Simulation summary

Crystal & Symmetry & Case & Functional & Result & lab value \\
\hline
Ba2La2ZnW2O12 & R-3 & - & SCAN & computed direct band gap 3.713 eV & band gap = 3.75 eV (powder, diffuse reflectance) \\
Pb3P2Se6 & P-3 & +2% uniaxial strain along [1-100] & SCAN0 & computed direct band gap 2.636 eV & - \\
Se & C2221 & -3% uniaxial strain along [010], other dimensions held & TASK & computed direct band gap 1.792 eV & unstrained Se (P3221): smallest direct gap = 1.95 eV (at an unstated temperature) \\
PbAl2ZrO6 & P4/mmm & - & HSEsol & computed direct band gap 3.904 eV & - \\
Mg2InSbO6 & R3 & -2% uniaxial strain along [0001] & HSE06 hybrid DFT & computed direct band gap 4.313 eV; median energy of optical excitations 11.48 eV; E(ε) − E(0) 3.342 meV atom⁻¹; uniaxial stress σ (positive in tension) -4.560 GPa & - \\
Bi6O8S & R-3 & - & GW (G₀W₀@HSE06) & computed direct band gap 3.453 eV; median energy of optical excitations 6.389 eV & - \\
Na5NpO6 & C2/m & +0.75% biaxial strain in the (100) plane & DFT (PBEsol) & computed direct band gap 1.347 eV & - \\
Mg2SiO4 & P-3m1 & - & PBEsol+D3(BJ) & computed direct band gap 4.795 eV & Mg2SiO4 (forsterite, Pnma): optical gap = 7.5 eV (single crystal, onset of absorption, possibly excitonic, band gap may be higher, optical transmission) \\
Zr2Pd2InP & I-42d & - & r2SCAN meta-GGA & computed direct band gap 0.597 eV & - \\
W2MoSe2Te4 & P3m1 & - & TASK & computed direct band gap 0.261 eV & - \\
C2H6N10O2 & P-1 & at 4 GPa & HSE06+D3(BJ) & computed direct band gap 4.437 eV & - \\
Cu2HgZrS2Te2 & C2 & - & DFT (PBEsol) & computed direct band gap 0.354 eV & - \\